Calculated properties

In the lab, Cs2ReCl6 (Fm-3m) shows a volume of 29.96 Å³/atom (diffraction).
Q: What does PET-OMat-S (machine-learned potential) give for Cs2ReCl6 (space group Fm-3m)?
A: The volume is 33.2 Å³ per atom.

Task: estimate the SevenNet-0+D3(BJ) (machine-learned potential) result for stannite HgCu2GeS4 (+2.25% biaxial strain in the (001) plane, other dimensions held) (remark: without LO-TO splitting).
Answer: highest zone-center phonon frequency 329 cm⁻¹

Task: estimate the r²SCAN result for ordered CdSe0.5Te0.5 (space group P-4m2, No. 115).
Answer: density 5.598 g/cm³, mean distance to the nearest neighbour 2.719 Å, lattice constant a 4.498 Å, lattice constant c 6.323 Å and shortest distance from Cd to another atom 2.687 Å

Task: estimate the PET-OMat-S (machine-learned potential) result for fluorite-type CuAl2 (space group Fm-3m, No. 225) (-1.5% biaxial strain in the (001) plane) (remark: without LO-TO splitting).
Answer: highest zone-center phonon frequency 295 cm⁻¹

Q: What does PBE+U give for Al4NiEu (space group P21/m, No. 11)?
A: The lattice constant a is 4.169 Å, the lattice constant b is 6.575 Å, the lattice constant c is 8.223 Å and the β of the conventional cell is 104.4 °.

Task: estimate the PBE+D3(BJ) result for MoWS2Se2 (space group Pm, No. 6) (+2% biaxial strain in the (001) plane, other dimensions held).
Answer: mean electron effective mass 0.71 electron masses

Q: What does PBEsol give for Cu2CoPt (space group R3m, No. 160)?
A: The density is 12.86 g/cm³, the mean distance to the nearest neighbour is 2.523 Å, the lattice constant a is 2.616 Å, the lattice constant c is 24.90 Å and the mean distance from the Co site to its 12 nearest neighbours is 2.583 Å.

Q: What does MACE-MPA-0 (machine-learned potential) give for Cd2MgS2Se (space group P3m1, No. 156)?
A: The bulk modulus is 48 GPa.

Task: estimate the PBE0 result for Al2In5PAs6 (space group Imm2, No. 44).
Answer: calculated band gap 1.53 eV

As measured, unstrained TiO2 (anatase, I41/amd) has a smallest direct gap of 3.5 eV.
Task: estimate the GW (G₀W₀@PBE) result for titanium dioxide (space group P42/nmc, No. 137) (on the lattice of ZrO2).
Answer: calculated smallest direct gap 3.022 eV

Q: What does PBE give for a nanosheet of molybdenum trioxide (+1.6% biaxial strain in its plane)?
A: The energy relative to the unstrained cell is 3.090 meV/atom and the mean in-plane stress, positive in tension is 1.869 N/m.

Task: estimate the PBE result for Li2MnNbO4 (space group Imma) (+1.5% biaxial strain in the (010) plane).
Answer: density of states within about 0.4 eV of the Fermi level 0.199 states/eV per atom, spin polarisation near the Fermi level -40.02 %, largest spin moment on one atom 3.968 μB, energy relative to the unstrained cell 2.604 meV/atom and mean in-plane stress, positive in tension 2.756 GPa

Task: estimate the PBEsol result for Ti2SnO6 (space group C2).
Answer: volume 18.6 Å³ per atom

Task: estimate the PBEsol result for ReY3B7 (space group Cmcm, No. 63) (-2.4% biaxial strain in the (001) plane, other dimensions held) (remark: doubtful).
Answer: density of states within about 0.4 eV of the Fermi level 0.285 states/eV per atom

Q: What does PBEsol give for SnGe9 (space group R3m)?
A: The formation energy is 0.03 eV per atom.

Q: What does PBE give for Ge2Sc2Te5 (space group Cm, No. 8)?
A: The formation energy is -0.68 eV per atom.

Q: What does MACE-MPA-0 (machine-learned potential) give for MoTiSr2S6 (space group I4/m, No. 87)?
A: The formation energy is -1.26 eV per atom.

Task: estimate the PBE result for GaIn3P2As2 (space group Cm, No. 8) (-2% biaxial strain in the (001) plane).
Answer: longest distance from Ga to its first shell of neighbours 2.465 Å and strain normal to the (001) plane 1.673 %

Q: What does PBEsol give for Cd3PAs (space group Cmme)?
A: The density of states within about 0.2 eV of the Fermi level is 0.214 states/eV per atom.

Q: What does PET-OMAD-S (machine-learned potential) give for Zn3LuPAs2 (space group P-6m2, No. 187) (-0.5% uniaxial strain along [0001])?
A: The volume is 24.4 Å³ per atom.

Q: What does r²SCAN give for Pd3CoGeSi3 (space group Pm, No. 6) (remark: doubtful: it includes the strain energy of another functional's geometry)?
A: The formation energy is -0.44 eV per atom.

Q: What does RPBE give for Fe5CuSe6 (space group P-3m1, No. 164)?
A: The calculated band gap is 0.00 eV.

Q: What does PBEsol give for Hf2CaPbO6 (space group Pmm2, No. 25) (at 6 GPa)?
A: The calculated smallest direct gap is 3.573 eV.

Task: estimate the HSE06@PBE result for ordered MoS1.75Se0.25 (space group Pm, No. 6) (-1.5% biaxial strain in the (001) plane).
Answer: calculated band gap 1.26 eV